{"compound": "2H-NbSe2", "space_group": "P6_3/mmc, no. 194", "system": "freestanding sheet, 3 layers thick", "method": "DFT-LDA", "work function [eV]": 5.87, "lab value": "NbSe2 (P63/mmc): work function = 5.9 eV"}
{"compound": "D0a MoNi3", "system": "(100) slab, 4.1 Å thick layer", "method": "DFT-LDA", "work function [eV]": 5.34}